Simulation summary

DFT (PBEsol) predicts that Sn₄SbAs₂ in #1 has a lattice parameter a of 7.306 Å, a cell length b of 7.375 Å, a c lattice constant of 8.257 Å, a density of 6.016 g/cm³ and a ⟨dNN⟩ of 2.727 Å. DFT (PBEsol) predicts that scheelite ZrGeO₄ (biaxial ε∥ = -1%, (001) plane) has an average volume per atom of 10.3 A^3/atom. Experiment gives unstrained ZrGeO4 (I41/a) a volume of 10.41 Å³/atom (diffraction). PET-OMat-S (machine-learned potential) gives Mg2SnO4 in C2/m an average volume per atom of 12.1 A^3/atom. rVV10 predicts that W₄Te₇S in #6 (biaxial ε∥ = +0.75%, (001) plane) has a computed Eg of 0.00 eV. DFT (PBEsol) predicts that NiHg₈ in #139 has an average volume per atom of 20.9 A^3/atom. DFT (PBEsol) predicts that Lu8O8H7F in R3m (at 20 GPa) has a direction-averaged hole mass mh (harmonic mean) of 1.201 m0. DFT (PBEsol) gives A15 Nb₃Pt in #223 a formation energy of -0.43 eV/atom. PET-OMat-S (machine-learned potential) predicts that Ti2Fe2RhCuAl2 in P-4m2 (remark: without LO-TO splitting) has a highest optical phonon frequency at Γ of 379 cm⁻¹. mTASK gives Mg₈SeTe₇ in #25 (uniaxial ε_[010] = +4.5%, ε⊥ = 0) a computed Eg of 4.63 eV. HSE06 hybrid DFT gives PbS in Amm2 (+1.5% biaxial strain in the (001) plane) a computed lowest direct bandgap of 1.232 eV, a strain energy of 0.743 meV atom⁻¹ and an average of the two in-plane principal stresses (tension taken as positive) of 0.346 GPa. Experimentally, unstrained PbS (rocksalt, Fm-3m) has a smallest direct gap of 0.41 eV (300 K, direct). DFT (PBEsol) predicts that dolomite CaMgC2O6 in R-3 (+1.6% uniaxial strain along [11-20], other dimensions held) has a computed lowest direct bandgap of 5.474 eV. HISS gives A15 Nb3Sn in Pm-3n an average volume per atom of 18.4 A^3/atom. When it is measured, the volume is 18.42 Å³/atom (diffraction). MS1 gives Cs₂MnI₆ in #225 a formation energy of -1.09 eV/atom. HSE06 hybrid DFT predicts that GaAl₆P₄As₃ in #160 has a computed Eg of 2.06 eV. DFT (PBEsol) gives Li₁₄MnCuO₉ in #143 (biaxial ε∥ = +3%, (0001) plane) a net magnetic moment μ of 0.16 μB/atom. B1WC gives AgAlS₂ in #40 an average volume per atom of 20.8 A^3/atom. Experimentally, AgAlS2 (P3m1) has a volume of 18.14 Å³/atom (diffraction). r2SCAN meta-GGA predicts that SbScO₃ in #160 has a formation energy of -2.62 eV/atom. r2SCAN meta-GGA predicts that MgZnO₂ in #12 (at 16 GPa) has a direction-averaged hole mass mh (harmonic mean) of 1.046 m0. HSE06 hybrid DFT predicts that Ta2Co9Ni in P4/mmm has a density of states within about 0.4 eV of the Fermi energy of 0.266 states/eV per atom, a spin polarization ratio near the Fermi energy of 37.90 % and a maximum site-projected spin moment of 1.677 μ_B. PBEsol+DMFT gives SrFeAlSe₄ in #125 (at 1 GPa) a highest long-lived on-site d-electron moment in the paramagnetic (PM) phase of 3.242 μ_B and a maximum short-time (τ = 0) d-shell moment of 3.347 μ_B. DFT (PBEsol) predicts that Na2ScSbSe4 in P2/m has a lowest optical-branch frequency at the BZ center (negative for an imaginary mode) of 63.03 cm⁻¹. DFT (PBEsol) predicts that Rb4CuAu3O8 in Cm (at 2 GPa) has an average volume per atom of 19.3 A^3/atom. DFT (PBEsol) gives Ag4Co3IrTe8 in R-3m (-3% biaxial strain in the (0001) plane) a density of states within about 0.4 eV of the Fermi energy of 0.494 states/eV per atom, a strain energy of 14.53 meV atom⁻¹ and an average of the two in-plane principal stresses (tension taken as positive) of -2.895 GPa. OFR2 gives Ru₃Co₂Al₅ in #166 a formation energy of -0.63 eV/atom.